Calculated properties

At the MACE-MPA-0+D3(BJ) (machine-learned potential) level, GeTiO4 [Cmmm] shows a ΔEf of -2.54 eV/atom.

At the PBE level, AuBiNb2O6 [Pmm2] (remark: doubtful: it includes the strain energy of another functional's geometry) shows a ΔEf of -1.76 eV/atom.

At the MACE-MPA-0 (machine-learned potential) level, ordered Ge0.625Si0.375 [P3m1] shows a ΔEf of 0.01 eV/atom.

According to PBEsol, Au3AsS3 [R3c] has a ΔEf of -0.06 eV/atom.

According to WC, Co7Si4 [P-6m2] has a ΔEf of -0.41 eV/atom.

According to PBEsol, ordered Hf0.25Zr0.75N [P4/mmm] has a ΔEf of -1.95 eV/atom.

According to PBEsol, VTi3Si8 [Pmm2] has a ΔEf of -0.60 eV/atom.

According to PBE+D3(BJ), ordered Mo0.5W0.5S1.5Se0.5 [P3m1] has a ΔEf of -0.88 eV/atom.

At the SevenNet-l3i5 (machine-learned potential) level, Li3VTe3S [R3m] shows a ΔEf of -0.76 eV/atom.

According to PBE, TiVC2 [R-3m] has a ΔEf of -0.68 eV/atom.

At the PET-OMat-S (machine-learned potential) level, Fe2Pt3Co3 [P-4m2] shows a ΔEf of -0.14 eV/atom.

According to LDA, CoNi2B3 [Amm2] (remark: doubtful: it includes the strain energy of another functional's geometry) has a ΔEf of -0.35 eV/atom.

At the PBE level, ordered GeS0.5Se0.5 [R-3m] shows a ΔEf of -0.20 eV/atom.

At the rVV10 level, HfPtSe2Te2 [P2/m] shows a ΔEf of -0.61 eV/atom.

According to LDA, WSSe [R3m] has a ΔEf of -0.81 eV/atom.

At the PBEsol level, AlSi2NbO8 [I-4m2] (remark: doubtful: it includes the strain energy of another functional's geometry) shows a ΔEf of -2.77 eV/atom.

As measured, YOF (R-3m) has a formation enthalpy of -1235 kJ/mol (powder, 298 K, oxide melt drop solution calorimetry). According to PBEsol, rhombohedral yttrium oxyfluoride [R-3m] (R-3m before relaxation) has a ΔEf of -3.96 eV/atom.

At the PBEsol level, InAl2P2As [Imm2] shows a ΔEf of -0.41 eV/atom.

At the PBEsol level, Fe2Pt3Ni3 [Pmmm] shows a ΔEf of -0.16 eV/atom.

At the PBEsol level, BaSrHfRuO6 [F-43m] (remark: doubtful: it includes the strain energy of another functional's geometry) shows a ΔEf of -2.70 eV/atom.

According to PET-OMat-S (machine-learned potential), CdCu3S4 [P3m1] has a ΔEf of -0.24 eV/atom.

According to MACE-MPA-0 (machine-learned potential), VReS3Te [P3m1] (remark: doubtful: it includes the strain energy of another functional's geometry) has a ΔEf of -0.39 eV/atom.

At the SevenNet-0 (machine-learned potential) level, Ru2CoCuAl2 [P4/mmm] shows a ΔEf of -0.29 eV/atom.

In experiments on ZrTiO4 (alloy, Pbcn), the formation enthalpy is -2024 kJ/mol, or -3.497 eV/atom (298 K, oxide-melt solution calorimetry). At the LDA level, ordered Ti0.5Zr0.5O2 [Pmmn] shows a ΔEf of -3.54 eV/atom.

At the SevenNet-0 (machine-learned potential) level, germanium carbide [R-3m] shows a ΔEf of 0.57 eV/atom.

According to r2SCAN, HfSnGe2O8 [Cm] (remark: doubtful: it includes the strain energy of another functional's geometry) has a ΔEf of -2.21 eV/atom.

At the rev-vdW-DF2 level, GeSi2C2 [R3m] shows a ΔEf of 0.59 eV/atom.

At the optB88-vdW level, ZrW3Si2Ge2 [Pmm2] (remark: doubtful: it includes the strain energy of another functional's geometry) shows a ΔEf of 0.09 eV/atom.

According to PBEsol, A15 Nb3Au has a ΔEf of -0.13 eV/atom.

According to PBEsol, PbCoOSe [Cmcm] has a ΔEf of -0.48 eV/atom.

When TiC (Fm-3m) is measured, the formation enthalpy is -184 kJ/mol. At the r2SCAN level, titanium carbide [P6_3/mmc] (remark: doubtful: it includes the strain energy of another functional's geometry) shows a ΔEf of -0.78 eV/atom.

According to PBEsol, ordered HfS1.75Se0.25 [R3m] has a ΔEf of -1.56 eV/atom.